{"compound": "In2Al3P4As", "space_group": "R3m", "method": "PBEsol", "formation energy per atom [eV per atom]": -0.39}
{"compound": "NbMo", "space_group": "Pm-3m", "method": "PBEsol", "formation energy per atom [eV per atom]": -0.13}
{"compound": "LiRh4Au2Cd", "space_group": "Pmmm", "method": "PET-OMat-S (machine-learned potential)", "formation energy per atom [eV per atom]": 0.12}
{"compound": "ordered Hf0.375Zr0.625N", "space_group": "P3m1", "method": "MACE-MPA-0 (machine-learned potential)", "formation energy per atom [eV per atom]": -1.73}
{"compound": "Cr2OSCl2", "space_group": "Pmm2", "method": "LDA", "formation energy per atom [eV per atom]": -1.26}
{"compound": "Ag2AlGaSe4", "space_group": "I-4", "method": "PBE", "formation energy per atom [eV per atom]": -0.54}
{"compound": "MnFeSe2", "space_group": "P-4m2", "method": "r2SCAN", "remark": "doubtful: it includes the strain energy of another functional's geometry", "formation energy per atom [eV per atom]": -0.26}
{"compound": "Fe4CoMn", "space_group": "Pm", "method": "LDA", "remark": "doubtful: it includes the strain energy of another functional's geometry", "formation energy per atom [eV per atom]": 0.08}
{"compound": "GeCuPF", "space_group": "P4/mmm", "method": "SCAN", "remark": "doubtful: it includes the strain energy of another functional's geometry", "formation energy per atom [eV per atom]": -0.57}
{"compound": "corundum-type titanium(III) oxide", "observed": "formation enthalpy -1520.9 kJ/mol (β, 298 K)", "method": "PBE", "remark": "doubtful: it includes the strain energy of another functional's geometry", "formation energy per atom [eV per atom]": -2.89}
{"compound": "Li2SbNbO6", "space_group": "R-3", "method": "vdW-DF-C09", "formation energy per atom [eV per atom]": -2.26}
{"compound": "Mn3Fe3Ni2", "space_group": "P4mm", "method": "PBEsol", "remark": "doubtful", "formation energy per atom [eV per atom]": 0.02}
{"compound": "A15 Nb3Ga", "space_group": "Pm-3n", "method": "PBEsol", "formation energy per atom [eV per atom]": -0.22}
{"compound": "LiAgIn2", "space_group": "F-43m", "method": "LDA", "remark": "doubtful: it includes the strain energy of another functional's geometry", "formation energy per atom [eV per atom]": -0.16}
{"compound": "HfW3C2", "space_group": "P63/mmc", "method": "SevenNet-0 (machine-learned potential)", "formation energy per atom [eV per atom]": 0.01}
{"compound": "SbBP2", "space_group": "P3m1", "method": "rev-vdW-DF2", "formation energy per atom [eV per atom]": 0.25}
{"compound": "SrTiO3 (strontium titanate)", "space_group": "Amm2", "observed": "SrTiO3 (Pm-3m): formation enthalpy -1672.4 kJ/mol, or -3.4666 eV/atom (298 K)", "method": "PBE", "formation energy per atom [eV per atom]": -3.14}
{"compound": "CuGeSb2Se5", "space_group": "P3m1", "method": "rev-vdW-DF2", "formation energy per atom [eV per atom]": -0.21}
{"compound": "LiLaIn6", "space_group": "P4/mmm", "method": "MACE-MPA-0 (machine-learned potential)", "formation energy per atom [eV per atom]": -0.31}
{"compound": "Ta8C5", "space_group": "R-3m", "method": "SevenNet-0 (machine-learned potential)", "formation energy per atom [eV per atom]": -0.64}
{"compound": "α-aluminum arsenate", "observed": "formation enthalpy -1431.1 kJ/mol, or -2.4721 eV/atom (298.15 K)", "method": "PBE+D3(BJ)", "remark": "doubtful: it includes the strain energy of another functional's geometry", "formation energy per atom [eV per atom]": -1.85}
{"compound": "Ge11Si", "space_group": "P3m1", "method": "vdW-DF-cx", "remark": "doubtful: it includes the strain energy of another functional's geometry", "formation energy per atom [eV per atom]": 0.02}
{"compound": "SrCaHf2O6", "space_group": "P4/mmm", "method": "LDA", "remark": "doubtful: it includes the strain energy of another functional's geometry", "formation energy per atom [eV per atom]": -3.69}
{"compound": "VCoSi", "space_group": "Pnma", "method": "PBEsol", "formation energy per atom [eV per atom]": -0.65}
{"compound": "CdMnSe2", "space_group": "I-42d", "method": "PBE", "formation energy per atom [eV per atom]": -0.55}
{"compound": "Sc4Sb2O", "space_group": "I4/mmm", "method": "MACE-MPA-0 (machine-learned potential)", "formation energy per atom [eV per atom]": -1.46}
{"compound": "TiCo2Al", "space_group": "P4/mmm", "observed": "TiCo2Al (Fm-3m): formation enthalpy -220 kJ/mol (powder, 298 K, high-temperature direct synthesis calorimetry)", "method": "PBE", "remark": "doubtful: it includes the strain energy of another functional's geometry", "formation energy per atom [eV per atom]": -0.52}
{"compound": "KLaHf2O6", "space_group": "P4/mmm", "method": "LDA", "remark": "doubtful: it includes the strain energy of another functional's geometry", "formation energy per atom [eV per atom]": -3.60}
{"compound": "Sr2Zr2OSe5", "space_group": "Amm2", "method": "MACE-MPA-0 (machine-learned potential)", "formation energy per atom [eV per atom]": -1.76}
{"compound": "ordered PtS1.4Se0.6", "space_group": "P3m1", "system": "P3m1 order with 20% unlike pairs", "method": "r2SCAN+rVV10", "remark": "doubtful: it includes the strain energy of another functional's geometry", "formation energy per atom [eV per atom]": -0.48}
{"compound": "cubic SrZrO3", "space_group": "Pm-3m", "observed": "SrZrO3 (Pnma): formation enthalpy -1767.3 kJ/mol (298 K)", "method": "LAK", "remark": "doubtful: it includes the strain energy of another functional's geometry", "formation energy per atom [eV per atom]": -3.60}
{"compound": "BaPbHf2O6", "space_group": "Amm2", "method": "PBEsol", "formation energy per atom [eV per atom]": -3.07}